Simulation summary

With PBE+D3(BJ), we obtain for the AgCuAl2 (010) surface (Cm, No. 8) (5.9 Å film) (remark: doubtful) an electronic density of states near the Fermi level (within about 0.2 eV) of 0.377 states/eV per atom.

Experimentally, Ba (Im-3m) has a volume of 63.44 Å³/atom (300 K, diffraction). Calculations on barium (Im-3m, No. 229) with DFT (PBE) yield an atomic volume of 63.6 Å³/atom.

With DFT (PBEsol), we obtain for the ε-dititanium nitride (100) surface (12.4 Å film) an electronic density of states near the Fermi level (within about 0.2 eV) of 0.884 states/eV per atom.

Calculations on GaAl2As3 (Imm2) with DFT (PBE) yield a formation enthalpy of -0.44 eV/atom.

With DFT (PBE), we obtain for a neutral Nb-on-Mo antisite in NbMoS4 (P-6m2) (24-atom cell) (remark: doubtful) an electronic density of states near the Fermi level (within about 0.4 eV) of 0.476 states/eV per atom.

With HSE06 hybrid DFT, we obtain for neutral antisite Tl on the Te sublattice (next to 2 Na, 3 Sb and 1 Tl) in NaTlSb2Te4 (P-1, No. 2) (32-atom cell) (remark: doubtful) a total magnetic moment per cell of 1 μ_B.

Calculations on Co3Si2 (P-6m2) with DFT (PBEsol) yield an electronic density of states near the Fermi level (within about 0.2 eV) of 0.926 states/eV per atom, a spin polarization near EF of -28.66 % and a largest atomic spin magnetic moment of 0.580 μ_B.

With DFT (PBE), we obtain for a (11-20) film of MgZnO2 (about 8 Å thick ({110} on the underlying cubic axes)) a calculated smallest valence-to-conduction band gap at the same k-point of 2.087 eV.

In the lab, the (110) surface of GaAs (F-43m) shows an electron affinity of 4.07 eV (single crystal, (110) face, photoelectric threshold minus gap). Calculations on the cubic gallium arsenide (110) surface (22.4 Å film) with DFT (PBE) yield an electron affinity of 4.32 eV.

Calculations on B substituting for Si (site 1 of 2) in MgSiO3 (Imm2) (1 in 6) with DFT (PBE) yield a total magnetic moment per cell of 1 μ_B and a largest atomic spin magnetic moment of 0.126 μ_B.

With r2SCAN meta-GGA, we obtain for a 2D sheet of Hf2V2S3Se5 an electronic density of states near the Fermi level (within about 0.4 eV) of 0.316 states/eV per atom, a spin polarization near EF of 69.10 % and a largest atomic spin magnetic moment of 1.304 μ_B.

Calculations on Zr3TiO8 (P-43m, No. 215) with HSE06 hybrid DFT yield a calculated bandgap energy of 5.08 eV.